We ran LDA on ZrMoSi2 (space group Pmm2) (remark: without LO-TO splitting) and found that its highest Γ-point phonon frequency is 406 cm-1. When trigonal SnSi<sub>4</sub>C (space group No. 156) ((0001)-plane biaxial strain: +0.8%) is calculated with PBEsol, the mean atomic volume is 18.6 A^3/atom. We ran PBEsol on monoclinic LiYO2 (space group P21/c) (-3.6% uniaxial strain along [010]) and found that its direction-averaged hole mass m<sub>h</sub> (harmonic mean) is 1.525 m_0, its energy difference ΔE with respect to the unstrained lattice is 7.066 meV per atom and its uniaxial tensile stress (negative in compression) is -4.769 GPa. We ran PET-OMAD-S (machine-learned potential) on tetragonal Ba<sub>2</sub>HfPbO<sub>6</sub> (space group No. 123) (+1.5% biaxial (001) strain at constant perpendicular cell length) and found that its energy difference ΔE with respect to the unstrained lattice is 6.802 meV per atom and its average of the two in-plane principal stresses (tension taken as positive) is 4.639 GPa. When orthorhombic zirconium disilicide (ZrSi<sub>2</sub>) (space group No. 70) is calculated with PBEsol, the cell parameter a is 5.063 Å, the b-axis lattice constant is 8.588 Å, the lattice parameter c is 8.946 Å, the theoretical density is 5.034 g/cm^3, the mean nearest-neighbour (NN) spacing is 2.647 Å and the shortest Zr–neighbor distance in the first coordination shell is 2.695 Å. As measured, ZrSi2 (orthorhombic, Cmcm) has a density of 4860 kg/m³. We ran PBE on hexagonal gallium mononitride (GaN) (space group No. 194) and found that its theoretical density is 6.974 g/cm^3, its mean nearest-neighbour (NN) spacing is 2.153 Å, its cell parameter a is 3.005 Å, its lattice parameter c is 5.097 Å and its smallest separation between any gallium atom and another atom is 2.153 Å. When GaN (P63mc) is measured, the density is 6.15 g/cm³ (298 K). We ran r2SCAN on rock-salt tantalum(IV) carbide (space group No. 225) and found that its D(E) averaged from about 0.2 eV below to about 0.2 eV above E<sub>F</sub> is 0.303 states/eV per atom and its mean Fermi speed is 9.986 10⁵ m/s. We ran PBE on trigonal MgCdZn<sub>2</sub>Te<sub>4</sub> (space group No. 156) and found that its electron effective mass m* is 0.09 m_0. When aurous oxide in the cuprite structure is calculated with r2SCAN, the calculated minimum direct band gap is 0.249 eV. We ran HSE06@PBE on NaAlSi<sub>2</sub>O<sub>6</sub> jadeite and found that its calculated energy band gap is 7.44 eV. When MgZnZr2O6 (space group R3) is calculated with PBEsol, the calculated minimum direct band gap is 4.326 eV. When CdZnTe2 (space group P-4m2) is calculated with r2SCAN, the mean atomic volume is 31.8 A^3/atom. When hexagonal W<sub>2</sub>TaN<sub>3</sub> (space group No. 187) is calculated with LDA, the formation energy is -0.85 eV per atom. When ReSn3S6Se2 (space group P3m1) is calculated with PBE+D3(BJ), the formation energy is -0.22 eV per atom. We ran PBEsol on GeSi5N8 (space group I-4) and found that its cell parameter a is 6.500 Å, its lattice parameter c is 6.546 Å, its theoretical density is 3.903 g/cm^3, its mean nearest-neighbour (NN) spacing is 1.750 Å, its shortest Si–neighbor distance in the first coordination shell is 1.733 Å and its d<sub>max</sub> from Si to its first coordination shell is 1.763 Å. When T′-Pr2CuO4 (space group I4/mmm) is calculated with PBE, the D(E) averaged from about 0.2 eV below to about 0.2 eV above E<sub>F</sub> is 1.739 states/eV per atom, the spin polarisation near the Fermi level is 95.49 % and the largest local spin magnetic moment μ<sub>spin</sub> is 1.710 Bohr magnetons. Measurements on it find an ordered moment of 0.4 μB (for Cu, neutron scattering). We ran PBEsol on orthorhombic Na<sub>9</sub>Ga<sub>4</sub> (space group No. 63) (+3% biaxial (001) strain at constant perpendicular cell length) (remark: doubtful) and found that its D(E) averaged from about 0.4 eV below to about 0.4 eV above E<sub>F</sub> is 0.408 states/eV per atom. When a two-dimensional crystal of PbTiCl<sub>3</sub>I<sub>3</sub> (isotropic in-plane strain of +1.6%) is calculated with HSEsol, the calculated minimum direct band gap is 2.320 eV. When cubic CdZnSc<sub>4</sub>O<sub>8</sub> (space group No. 216) is calculated with SevenNet-l3i5 (machine-learned potential), the VRH shear modulus G is 56.78 GPa, the aggregate Young's modulus Y (VRH) is 150.0 GPa, the elastic stiffness c11 is 193.7 GPa, the elastic stiffness c12 is 112.1 GPa, the elastic stiffness c44 is 70.82 GPa and the ν<sub>VRH</sub> is 0.321. When cubic GeTe (space group Fm-3m) is calculated with LDA, the bulk elastic modulus is 60 GPa. Measurements on GeTe (rhombohedral, R3m) find a bulk modulus of 38.7 GPa (ceramic, 300 K, derived from ultrasonic sound velocities). We ran r2SCAN+rVV10 on rhombohedral Ta<sub>2</sub>Nb<sub>2</sub>C<sub>3</sub>Si (space group No. 160) and found that its D(E) averaged from about 0.2 eV below to about 0.2 eV above E<sub>F</sub> is 0.504 states/eV per atom. We ran HSE06@PBE on trigonal In<sub>2</sub>GaP<sub>3</sub> (space group No. 156) (+1.5% biaxial (0001) strain at constant perpendicular cell length) and found that its calculated minimum direct band gap is 1.158 eV. We ran PBE+D3 on willemite-II trisilicon tetranitride and found that its calculated minimum direct band gap is 4.287 eV. Measurements on Si3N4 (Fd-3m) find a band gap of 4.85 eV (powder, soft X-ray emission and absorption). We ran PET-OMat-S (machine-learned potential) on tetragonal CoPtPd<sub>2</sub>Ni<sub>4</sub> (space group No. 99) and found that its formation energy is 0.00 eV per atom. We ran TPSS on orthorhombic GaAlNAs (space group No. 26) and found that its calculated energy band gap is 0.00 eV. We ran vdW-DF-cx on orthorhombic tungstia (WO<sub>3</sub>) (space group No. 63) ((010)-plane biaxial strain: +1.6%) and found that its electron effective mass m* is 0.32 m_0. In the lab, unstrained WO3 (P21/c) shows an electron mass of 0.9 m_e (298 K, approximate value). We ran PBE+D3(BJ) on trigonal In<sub>4</sub>Ga<sub>4</sub>SSe<sub>7</sub> (space group No. 156) and found that its mean atomic volume is 26.3 A^3/atom. When cubic Sc<sub>3</sub>GaC (space group No. 221) is calculated with PET-OMat-S (machine-learned potential), the VRH shear modulus G is 82.73 GPa, the aggregate Young's modulus Y (VRH) is 193.8 GPa, the elastic stiffness c11 is 218.6 GPa, the elastic stiffness c12 is 38.21 GPa, the elastic stiffness c44 is 78.09 GPa and the ν<sub>VRH</sub> is 0.172. When ZnHgSTe (space group Pmm2) (+4.5% shear strain between [100] and [001]) is calculated with Stillinger-Weber (force field), the energy difference ΔE with respect to the unstrained lattice is 4.629 meV per atom and the shearing stress is 1.246 GPa. When orthorhombic In<sub>2</sub>Ga<sub>2</sub>SeTe<sub>3</sub> (space group No. 42) ((001)-plane biaxial strain: -1.2%) is calculated with PBE, the d<sub>max</sub> from Ga to its first coordination shell is 2.686 Å and the out-of-plane strain normal to (001) is 0.739 %. When monoclinic Hg<sub>3</sub>S<sub>2</sub>Te (space group No. 5) ((100)-plane biaxial strain: +3.6%) is calculated with HSE06, the calculated energy band gap is 1.24 eV. We ran GLLB-SC on a sheet of Hf2ZrS6 (+1.5% biaxial strain in its plane) and found that its direction-averaged hole mass m<sub>h</sub> (harmonic mean) is 0.310 m_0.